LuCu4In (P63mc) by r2SCAN meta-GGA → root-mean-square Fermi speed ⟨v_F²⟩^(1/2) 5.24 10⁵ m/s, intraband plasma frequency for a-axis polarisation 2.07 eV, b-axis plasma energy ħω_p 2.07 eV, plasma frequency ωp along c 2.84 eV
intermetallic LiZn3Ga (Cmcm) by r2SCAN meta-GGA → ratio of the two largest principal plasma energies (smaller/larger) 0.88, solar absorptance αs (flat surface) 31 %, luminous transmittance in daylight (200 nm film) 0.00 %, Q_LSP (−ε′/ε″) at 555 nm 0.25, reflectance at 555 nm 67 %, 555 nm reflectivity contrast between light polarizations 12 points
zinc gallium oxide (ZnGa10O16) (R3m) by r2SCAN meta-GGA → density ρ 6.01 g/cm³, decomposition energy ΔEd (compound minus competing phases) 22 meV atom⁻¹, cohesion energy 4.79 eV per atom
Pb2Sb2Te5 (P-3m1) by HSE06+D3 → magnetization M 0.00 μB/atom
Sn2Te5 (C2/m) by r2SCAN meta-GGA → formation energy per atom -0.08 eV per atom
ordered CuIn0.5Ga0.5O2 (P-3m1) by perturbation theory (r²SCAN) → electronic dielectric constant supplied to AMSET 5.2
monoclinic Cu2SiS3 (Cc), temperature: 300, mass of: Si, mass: 72.6 by Boltzmann equation in r²SCAN, with Si's mass set to 72.6 → coherence fraction κC/(κP + κC) at room temperature from r2SCAN BTE calculations with one element's mass modified 3.05 %, relative weight of four-phonon processes in the scattering of heat-conducting phonons at room temperature after changing the mass of one atomic species (r2SCAN Boltzmann transport) 12.5 %, mean free path above which phonons carry half of the heat at room temperature (Boltzmann transport equation, r²SCAN, altered mass for one element) 131.5 nm, a-axis lattice thermal conductivity κ_lat at room temperature with mass substitution on one element (r2SCAN, phonon BTE) 5.56 W m-1 K-1, κl,b (300 K, BTE, r2SCAN, mass substitution on one element) 5.02 W m-1 K-1, κph ∥ c (300 K, phonon BTE, DFT-r2SCAN, modified mass for one element) 5.49 W m-1 K-1
BiCu3Mg2O6 (R-3c), (11-20) surface by r2SCAN meta-GGA → E_surf 0.79 J/m^2
Ga4CdAs4S (R3m) by r2SCAN meta-GGA → calculated Eg (direct) 0.83 eV
Na2ZnSiO4 (Pc) by r2SCAN meta-GGA → atomic volume 12.5 Å³/atom [expt.: volume 12.51 Å³/atom (diffraction)]
ZnZr4N3 (P63/mmc) by r2SCAN meta-GGA → root-mean-square Fermi speed ⟨v_F²⟩^(1/2) 3.55 10⁵ m/s, intraband plasma frequency for a-axis polarisation 3.36 eV, b-axis plasma energy ħω_p 3.36 eV, plasma frequency ωp along c 2.84 eV
zirconium nitride (Zr3N) (R-3c) by r2SCAN meta-GGA → formation energy per atom -1.02 eV per atom
Pr2BiN (P4/nmm) by r²SCAN+rVV10 → density ρ 7.88 g/cm³, decomposition energy ΔEd (compound minus competing phases) 7 meV atom⁻¹, N(EF) 0.13 per eV per atom
cadmium zinc selenide (Cd2ZnSe3) (Imm2) by HSEsol → formation energy per atom -0.77 eV per atom
beta-Pt2Si by r²SCAN, intrinsic part, bands filled at 300 K → collinear spin Hall conductivity from r2SCAN with spins parallel to the spin current 200 ħ/e S/cm, intrinsic spin Hall conductivity calculated with r²SCAN 136 ħ/e S/cm
tetragonal PbTeO3 by r²SCAN's bands fitted to HSE06's (with spin-orbit coupling) → HSE06+SOC band gap of the bands used 3.53 eV
Ga2GeTe (I-42d) by HSE06+D3 → atomic volume 25.6 Å³/atom
calcium actinium germanide (CaAc2Ge2) (P4/mbm), (310) surface plane by r²SCAN+rVV10 → E_surf 1.10 J/m^2
intermetallic ZrNbRh6(111) slab (Fm-3m) by r2SCAN meta-GGA → E_surf 2.42 J/m^2
Zn2TeS (Cm) by r²SCAN's bands fitted to HSE06's (with spin-orbit coupling) → HSE06+SOC band gap of the bands used 2.01 eV
cadmium aluminum oxide (CdAl12O19) (P63/mmc) by HSE06 hybrid DFT → calculated Eg (direct) 3.80 eV
Rb2NaBiF6 (Fm-3m) by HSE06 hybrid DFT → calculated Eg (direct) 6.50 eV
NaReO4 (I41/a) by r2SCAN meta-GGA → aa component of the lattice thermal conductivity tensor at room temperature (BTE with r2SCAN force constants) 0.93 W m-1 K-1, r2SCAN lattice thermal conductivity κL in the b direction at room temperature from the phonon Boltzmann equation 0.93 W m-1 K-1, c-axis κ_lat at room temperature from first-principles Boltzmann transport (r²SCAN) 0.85 W m-1 K-1, phonon mean free path at 50% cumulative lattice thermal conductivity at room temperature (BTE, r2SCAN) 3.8 nm, average LTC at room temperature excluding isotope scattering, from r2SCAN Boltzmann transport calculations 0.91 W m-1 K-1, 4-phonon to total scattering rate ratio for heat-carrying modes (phonon BTE, r2SCAN, 300 K) 20.6 %
ordered Mg0.4Hg0.2Zn0.4Se (I-4m2) by r2SCAN meta-GGA → aa component of the lattice thermal conductivity tensor at room temperature (BTE with r2SCAN force constants) 3.20 W m-1 K-1, r2SCAN lattice thermal conductivity κL in the b direction at room temperature from the phonon Boltzmann equation 3.20 W m-1 K-1, c-axis κ_lat at room temperature from first-principles Boltzmann transport (r²SCAN) 1.17 W m-1 K-1, phonon mean free path at 50% cumulative lattice thermal conductivity at room temperature (BTE, r2SCAN) 14.4 nm, average LTC at room temperature excluding isotope scattering, from r2SCAN Boltzmann transport calculations 2.62 W m-1 K-1, 4-phonon to total scattering rate ratio for heat-carrying modes (phonon BTE, r2SCAN, 300 K) 24.8 %